According to r2SCAN+D3(BJ), PAsO₄ in #62 has a volume of 12.4 A^3/atom. In experiments on it, the volume is 12.71 Å³/atom (diffraction).

At the MACE-MPA-0 (machine-learned potential) level, Cr₄ZnCuO₈ in #119 ((100) in-plane biaxial strain of +1.2%) shows a volume of 10.9 A^3/atom.

According to PBEsol+D3(BJ), Ga3AlP3As in Cm has a volume of 20.7 A^3/atom.

According to CHGNet 0.3.0 (machine-learned potential), CeTe in Fm-3m (-0.75% biaxial strain in the (001) plane) has a volume of 31.8 A^3/atom. As measured, unstrained CeTe (Fm-3m) has a volume of 31.95 Å³/atom (diffraction).